DFT results

As measured, SiO2 (P3221) has a highest zone-centre phonon of 1157 cm⁻¹ (1.5 K, infrared reflectivity fit). PET-MAD-S 1.6 (machine-learned potential) predicts that quartz (SiO<sub>2</sub>) (space group P3<sub>2</sub>21) (remark: without LO-TO splitting) has a highest zone-center phonon of 1114 cm⁻¹.
PET-OMAD-S (machine-learned potential) gives Si<sub>8</sub>C<sub>7</sub>Ge (space group Pm) (-0.75% uniaxial strain along [010]) an energy relative to the unstrained cell of 0.669 meV/atom and a uniaxial stress, positive in tension of -2.557 GPa.